AuVOSe (space group Pmm2) by DFT (LDA) -> net magnetization 0.0 Bohr magnetons per atom
ordered In0.5Ga0.5P (space group P3m1), (0001) biaxial strain, ε_∥ = +1.6%, ε_⊥ = 0 by PET-OMat-S (machine-learned potential) (remark: without LO-TO splitting) -> highest phonon wavenumber at q = 0 (without LO–TO splitting) 330 cm-1; vs lab value: unstrained In0.5Ga0.5P (alloy, F-43m): highest zone-centre phonon 372 cm⁻¹ (infrared transmission)
ordered Mg0.125Zn0.875O (space group Cm), +2% uniaxial strain parallel to [100] by DFT (PBEsol) -> a 22.02 Å, b-axis length 3.226 Å, c lattice constant 5.583 Å, crystallographic density D_x 5.306 g cm⁻³, average nearest-neighbour interatomic distance 1.975 Å, min. Mg–1NN distance 1.963 Å
MnGeO3 (space group R-3), on the lattice of MnSnO3 by AM05 -> net magnetization 0.0 Bohr magnetons per atom
Ru11Mo (space group Pmm2), +1% uniaxial strain along [100] by DFT (PBE) -> atomic volume 14 Å3/atom
zinc blende Si0.5Ge0.5 (space group F-43m), +1.5% (001) biaxial strain by GW (G0W0 from PBE) -> computed E_g (direct) 1.803 eV
Ba2YInSe5 (space group Cmc21), -1% (001) biaxial strain by DFT (LDA) -> conduction-band effective mass 0.20 m0
LaIrP (space group I41md), -0.75% (110) biaxial strain by DFT (r2SCAN) -> density of states within about 0.2 eV of the Fermi energy 0.600 states/eV per atom, strain energy per atom 1.667 meV/atom, average in-plane stress (tensile positive) -1.681 GPa
ordered Si0.25Ge0.75 (space group P-4m2) by DFT (PBEsol) -> enthalpy of formation 0.0 eV/atom
B3 AgBr, +1.5% (001) biaxial strain by PBEsol+D3(BJ) -> conduction-band effective mass 0.16 m0; vs lab value: unstrained AgBr (phase not stated): electron mass 0.288 m_e (4.2 K)
WReSe4 (space group P-6m2) by PBE+D3(BJ) -> crystallographic density D_x 9.661 g cm⁻³, average nearest-neighbour interatomic distance 2.530 Å, a 3.279 Å, c lattice constant 12.66 Å, average nearest-neighbor distance at the 6-coordinate W site 2.538 Å
GaAlP2 (space group P3m1), -3% uniaxial strain along [11-20] by PBE+D3(BJ) -> minimum optical phonon frequency ω_min at the Γ point (imaginary modes negative) 85.56 cm-1, average ε_∞ 9.189, directionally averaged long-wavelength refractive index 3.031
ordered In0.5Ga0.25Al0.25P (space group Cm), cell parameters taken from In2GaAlAs4 by r2SCAN+rVV10 -> computed E_g (direct) 1.024 eV
ordered MgGa0.5Al1.5O4 (space group C2/m) by DFT (PBE) -> min. Ga–1NN distance 1.967 Å, longest Ga bond length in the first coordination shell 2.044 Å
Pd3Al (space group Pm-3m) by DFT (r2SCAN) -> minimum optical phonon frequency ω_min at the Γ point (imaginary modes negative) 123.1 cm-1
YTaO4 (space group P-4m2) by PW91 (remark: doubtful) -> conduction-band effective mass 0.69 m0
Pd4Au3Ag2Sn3 (space group P-3m1), +1.2% (11-20) biaxial strain by rev-vdW-DF2 -> computed band gap 0.0 eV
ZrWMo4N6 (space group P3m1) by DFT (LDA) -> density of states within about 0.4 eV of the Fermi energy 0.424 states/eV per atom
VPt2Si3 (space group Pmc21) by DFT (r2SCAN) -> atomic volume 14 Å3/atom
GeSi2N4 (space group P21/m), +1% uniaxial strain along [010] by GFN1-xTB (tight binding) -> atomic volume 12 Å3/atom
h-BN by GW (G0W0 from PBE) -> computed band gap 5.1 eV; vs lab value: band gap 6.4 eV (hexagonal, approximate)
cubic Laves phase TiCo2 by PET-OMat-S (machine-learned potential) -> atomic volume 12 Å3/atom; vs lab value: volume 12.55 Å³/atom (diffraction)
HfSiC2 (space group R3m) by DFT (PBEsol) -> atomic volume 13 Å3/atom
ordered Cd0.5Zn0.5GeO3 (space group R3) by SevenNet-l3i5 (machine-learned potential) -> Hill shear modulus 41.34 GPa, Young's modulus (Voigt–Reuss–Hill average) 110.2 GPa, single-crystal elastic constant C11 267.9 GPa, single-crystal elastic constant C12 121.3 GPa, single-crystal elastic constant C13 45.31 GPa, single-crystal elastic constant C33 129.9 GPa